First-principles data

DFT (r2SCAN) run on rhombohedral Cu3Pt4 (0001) surface (space group R-3m, no. 166) finished: WF = 5.71 eV
DFT (r2SCAN) run on hexagonal AlPt6Sn5 (space group P-62m, no. 189) finished: magnetic moment per atom = 0.00 μB per atom
r²SCANh run on hexagonal AuGaO2 (space group P6_3/mmc, no. 194) finished: formation energy = -1.34 eV atom⁻¹
DFT (r2SCAN) run on Zn3In2O6 (space group P21/m) finished: bulk modulus K = 144 GPa
DFT (r2SCAN) run on cubic Ga2Ir (space group Fm-3m, no. 225) finished: bulk modulus K = 153 GPa
DFT (r2SCAN) run on Nd2Rh2Al (space group Fdd2) finished: bulk modulus K = 93 GPa
r²SCAN+U run on tetragonal MgMoO6Sr2 finished: formation energy = -2.87 eV atom⁻¹
DFT-PBEsol run on PtAlSi (space group F-43m) finished: bulk modulus K = 161 GPa
DFT (r2SCAN) run on monoclinic Mg6SSe5 (131) surface (space group C2/m, no. 12) finished: γ_surf = 0.40 J/m²
r²SCAN+rVV10 run on rhombohedral GaO4V (space group R-3, no. 148) finished: calculated density = 4.14 g cm⁻³, ΔE vs. competing phases = 116 meV per atom, crystal binding energy relative to isolated atoms = 5.46 eV atom⁻¹
DFT (r2SCAN) run on orthorhombic N3PrW (001) surface (space group Pnma, no. 62) finished: γ_surf = 1.33 J/m²
DFT (r2SCAN) run on orthorhombic Bi2O8TiW (space group P222_1, no. 17) finished: bulk modulus K = 93 GPa
DFT (r2SCAN) run on GdTiTaO6 (space group Pnc2), elements: metals finished: lowest antisite pair formation energy = 0.13 eV
DFT (r2SCAN) run on rhombohedral BiO6Y3 (space group R-3, no. 148) finished: shear modulus = 56 GPa, Young's modulus = 148 GPa
r²SCAN+rVV10 run on orthorhombic Cl2CsO2V (space group Pnma, no. 62) finished: formation energy = -2.23 eV atom⁻¹
r²SCAN+D4 run on trigonal Bi2Te3 (space group P-31c, no. 163) finished: V/N = 37.0 Å^3/atom [measured: Bi2Te3 (R-3m): volume 33.95 Å³/atom (diffraction)]
hybrid DFT (HSE06) run on cubic MgSe (space group Pa-3, no. 205) finished: calculated E_gap = 2.70 eV [measured: MgSe (zinc blende, F-43m): band gap 4.05 eV (300 K)]
DFT (r2SCAN) run on Ta18N17 (space group P-6m2) finished: formation energy = -1.23 eV atom⁻¹
DFT (r2SCAN) run on hexagonal AlCo3Ta2 (20-21) surface (space group P6_3/mmc, no. 194) finished: γ_surf = 2.76 J/m²
DFT (r2SCAN) run on monoclinic Fe2O9Ti3 (space group C2/c, no. 15) finished: magnetic moment per atom = 0.00 μB per atom
hybrid DFT (HSE06) run on triclinic Fr2O2Pb (space group P-1, no. 2) finished: calculated min. direct gap = 2.60 eV, calculated band gap including spin-orbit coupling = 2.59 eV
hybrid DFT (HSE06) run on CuZn2ScS4 (space group I-42m) finished: calculated min. direct gap = 3.19 eV, calculated density = 3.69 g cm⁻³, ΔE vs. competing phases = 91 meV per atom
HSE06, as a correction to r²SCAN+rVV10 run on 2H-CSi (10-10) surface finished: IP (HSE06) = 6.13 eV, HSE06 electron affinity of the most stable surface = 2.98 eV [measured: CSi (6H, P63mc): electron affinity 3.8 eV; CSi (cubic, F-43m): ionisation energy 7 eV (photoemission threshold)]
r²SCAN, for its lowest face run on rhombohedral C2HfTa2 (space group R-3m, no. 166) finished: surface formation energy per unit area = 2.30 J/m², work function = 4.12 eV